Calculated properties

- MnNb$_{2}$O$_{6}$ [Pbcn, No. 60]: PBEsol (remark: of the electrons alone, at long wavelengths) refractive index 2.86, birefringence 0.180
- B2 LuIr [Pm-3m]: PBE0 energy of formation -1.04 eV per atom [expt.: formation enthalpy = -171 kJ/mol, or -0.886 eV/atom (298 K, high temperature calorimetry)]
- anatase TiO2 [I41/amd]: B3LYP (remark: the highest polar mode's) TO phonon at Γ 411 cm⁻¹
- chalcopyrite ZnSiP2 [I-42d]: PBE0 volume 19.1 Å³ per atom
- Bi$_{2}$Ge$_{3}$O$_{9}$ [P6$_{3}$/m, No. 176]: r2SCAN bulk modulus 50 GPa
- UB$_{4}$ [P4/mbm, No. 127]: r2SCAN volume 10.1 Å³ per atom [expt.: volume = 9.97 Å³/atom (diffraction)]
- α-quartz-type GaAsO4 [P3121]: PBEsol, Reuss's bound, as under hydrostatic pressure bulk modulus 33 GPa
- alpha-NaSbS$_{2}$, on the r2SCAN structure: r2SCAN with spin-orbit coupling computed least direct gap 1.15 eV [expt.: NaSbS2 (alloy, Fm-3m): smallest direct gap = 2.0 eV (film, optical absorption)]
- marcasite-type OsP$_{2}$: PBE lattice constant a 5.129 Å, lattice constant b 5.934 Å, lattice constant c 2.947 Å [expt.: a = 5.101, b = 5.902, c = 2.918 Å (on the paper's own axes)]
- orthorhombic Cr$_{7}$C$_{3}$: rev-vdW-DF2 spin moment of Cr 0.00 μB
- tetragonal AgGaS$_{2}$: PBE+D3 (remark: the highest polar mode's) TO phonon at Γ 356 cm⁻¹
- Mn$_{2}$Mo$_{3}$O$_{8}$ [P6$_{3}$mc, No. 186]: PBE spin moment of Mn 3.94 μB, spin moment of Mo 0.01 μB [expt.: ordered moment = 4.3 μB (for Mn, 4.2 K, neutron powder diffraction)]
- rock-salt RbCl [Fm-3m], on the r2SCAN+rVV10 structure: r2SCAN+rVV10 with independent particles and HSE06's gap, at long wavelengths refractive index 1.54, birefringence 0.000 [expt.: refractive index = 1.49 (rocksalt, single crystal)]
- LiCa3OsO6 [R-3c]: RPBE (remark: in its own antiferromagnetic order) net moment 0.00 μB per atom
- chalcopyrite MgSiP2 [I-42d]: rVV10 energy of formation -0.46 eV per atom
- FeB-type YNi [Pnma, No. 62]: r2SCANh volume 19.9 Å³ per atom [expt.: volume = 20.34 Å³/atom (diffraction)]
- Li$_{2}$In$_{2}$SiSe$_{6}$ [Cc, No. 9], on the r2SCAN+rVV10 structure: an optimally tuned hybrid with spin-orbit coupling computed least direct gap 3.03 eV [expt.: optical gap = 2.54 eV (at an unstated temperature)]
- wolframite-type MgWO$_{4}$ [P2/c, No. 13], on the r2SCAN structure: CAM-B3LYP computed least direct gap 8.06 eV [expt.: optical gap = 4.17 eV (at an unstated temperature, by ultraviolet–visible spectroscopy, on a sample made by solid-state reaction)]
- α-ZrSi: MACE-MPA-0 (a learned potential that was trained on PBE), at its own relaxed structure and not DFT's volume 17.6 Å³ per atom [expt.: volume = 17.41 Å³/atom (diffraction)]
- tetragonal zircon BiVO$_{4}$ [I4$_{1}$/amd, No. 141]: B3LYP volume 14.7 Å³ per atom [expt.: volume = 14.63 Å³/atom (diffraction)]
- C15 ScAl2 [Fd-3m]: AM05 volume 17.8 Å³ per atom
- Pb2MnO4 [P-421c]: LDA (remark: in its own antiferromagnetic order) net moment 0.00 μB per atom
- L12 ZrRh3 [Pm-3m]: HSEsol Debye temperature 482 K [expt.: Debye temperature = 436 K (calorimetric)]
- elpasolite caesium silver indium chloride: SCAN computed least direct gap 1.51 eV
- rock-salt LiBr [Fm$\bar{3}$m, No. 225]: r2SCAN (remark: without LO-TO splitting) top optical phonon 158 cm⁻¹ [expt.: LiBr (Fm-3m): highest zone-centre phonon = 171 cm⁻¹ (film, 295 K, far-infrared transmission minimum)]
- cristobalite-type BPO$_{4}$ [I$\bar{4}$, No. 82]: vdW-DF2 energy of formation -2.33 eV per atom
- tenorite (CuO): r2SCAN cohesive energy 4.13 eV per atom [expt.: cohesive energy = 744.8 kJ/mol (standard enthalpy of atomisation at 298 K)]
- CaZn$_{2}$P$_{2}$ [P$\bar{3}$m1, No. 164]: r2SCAN lattice constant c 6.815 Å [expt.: a = 4.038, c = 6.836 Å (diffraction)]
- skutterudite IrSb$_{3}$: PBE+D3 energy of formation -0.32 eV per atom [expt.: formation enthalpy = -182 kJ/mol (powder, high-temperature direct synthesis calorimetry)]
- cubic Nb$_{3}$Sn: revPBE bulk modulus 158 GPa [expt.: bulk modulus = 165 GPa (A15, 35 K, adiabatic)]
- orthoferrite YFeO$_{3}$: vdW-DF2 spin moment of Fe 3.54 μB
- B2 TiOs: PET-OMATPES (a learned potential that was trained on r2SCAN), at its own relaxed structure and not DFT's energy of formation -0.84 eV per atom